DFT results

Task: estimate the GGA-PBEsol result for In2Al2PAs3 [P3m1].
Answer: volume 24.7 Å³ per atom

Task: estimate the DD-RSH-CAM result for hexagonal La2O3 (-1% uniaxial strain parallel to [1-100]).
Answer: calculated smallest direct gap 6.486 eV
In experiments on La2O3 (C-form, Ia-3), the optical gap is 5.6 eV (film, onset of strong absorption, UV absorption edge).

Q: What does MACE-MPA-0 (machine-learned potential) give for SrNiAuZn intermetallic [R3m]?
A: The formation energy is -0.37 eV per atom.

Q: What does r²SCAN give for lithium rhodium silicide (LiRh6Si4) [P-6m2]?
A: The formation energy is -0.81 eV per atom.

Q: What does GGA-PBEsol give for Hf3Mg2 intermetallic [R-3m]?
A: The formation energy is 0.21 eV per atom.

Task: estimate the r2SCAN+rVV10 result for Ti2Mo2Se5Te3 [P3m1] (+3% biaxial strain in the (0001) plane).
Answer: volume 24.4 Å³ per atom

Q: What does r²SCAN give for potassium thallium sulfide (KTlS) [P3m1] (using the RbTlS cell parameters)?
A: The mean distance to the nearest neighbour is 2.965 Å and the mean distance from the K site to its 3 nearest neighbours is 3.090 Å.

Task: estimate the HSE result for wurtzite BeSe (under +1.5% shear between [1-100] and [11-20]).
Answer: calculated band gap 4.11 eV
Experimentally, unstrained BeSe (F-43m) has a band gap of 4.0 eV.

Q: What does r2SCAN+SOC give for ordered Ba0.75Sr0.25 [Cmmm]?
A: The density of states within about 0.2 eV of the Fermi level is 1.238 states/eV per atom.

Q: What does MACE-MPA-0+D3(BJ) (machine-learned potential) give for monoclinic Cu2SnS3 (+1% uniaxial strain parallel to [001])?
A: The volume is 19.5 Å³ per atom.
As measured, unstrained Cu2SnS3 (Cc) has a volume of 20.06 Å³/atom (293 K, diffraction).

Q: What does GGA-PBEsol give for HfRuCoGa intermetallic [F-43m] (remark: doubtful)?
A: The electron-phonon coupling constant λ is 0.035 and the electrons' mean free path at 300 K is 55.93 nm.

Q: What does rVV10 give for TiVS2Se2 [P-3m1]?
A: The density of states within about 0.2 eV of the Fermi level is 0.408 states/eV per atom, the spin polarisation near the Fermi level is 10.30 %, the shear modulus (Hill average) is 26.79 GPa, the Young's modulus (Hill average) is 65.76 GPa, the elastic constant C11 is 120.0 GPa and the elastic constant C12 is 22.75 GPa.

Task: estimate the DFT-LDA result for titanium molybdenum nitride (TiMoN) [P31m].
Answer: density of states within about 0.2 eV of the Fermi level 0.492 states/eV per atom

Q: What does r2SCAN+rVV10 give for SnSi4C3Ge2 [Cm]?
A: The density of states within about 0.2 eV of the Fermi level is 0.095 states/eV per atom.

Task: estimate the GGA-PBEsol result for Sr2SeH2 [I4/mmm] (under +6.75% shear between [110] and [001]).
Answer: static dielectric constant 13.2

Task: estimate the PET-OMat-S (machine-learned potential) result for niobium vanadium silicide (NbV2Si) [Ama2].
Answer: lowest optical phonon at the zone centre (negative if imaginary) 104.2 cm⁻¹

Q: What does PET-OMat-S (machine-learned potential) give for cotunnite HfO2 [Pnma] (-2% uniaxial strain along [010])?
A: The volume is 9.9 Å³ per atom.
When unstrained HfO2 (P21/c) is measured, the volume is 11.53 Å³/atom (diffraction).

Task: estimate the optPBE-vdW result for LiNbO3-type MgTiO3 [R3c] (+1% biaxial strain in the (10-10) plane).
Answer: volume 10.6 Å³ per atom
Experiment gives unstrained MgTiO3 (R-3) a volume of 10.25 Å³/atom (diffraction).

Task: estimate the HSE result for InAl2BP4 [R3m] (under 16 GPa).
Answer: calculated smallest direct gap 0.919 eV

Q: What does PBEsol+DMFT give for MgRhZn [Imma] (on the lattice of MgAgZn)?
A: The largest lasting moment of a d shell in the paramagnet is 0.147 μB, the largest instantaneous moment of a d shell is 1.055 μB and the mass enhancement of the quasiparticles is 1.202.

Q: What does PET-MAD-S 1.6 (machine-learned potential) give for ScAuAg intermetallic [I4mm] (-2% uniaxial strain parallel to [110]) (remark: without LO-TO splitting)?
A: The highest zone-center phonon is 218 cm⁻¹.

Task: estimate the rVV10 result for TeBr3 [Cm] (under 1.5 GPa).
Answer: lowest optical phonon at the zone centre (negative if imaginary) 38.17 cm⁻¹

Q: What does HSE06+D3 give for TeS2 [C2] (+4.5% shear strain between [001] and [010])?
A: The calculated smallest direct gap is 2.736 eV, the energy relative to the unstrained cell is 2.780 meV/atom and the shear stress is 0.663 GPa.

Task: estimate the GGA-PBEsol result for HgPb3Se3Te [R3m] (under 2 GPa).
Answer: volume 25.7 Å³ per atom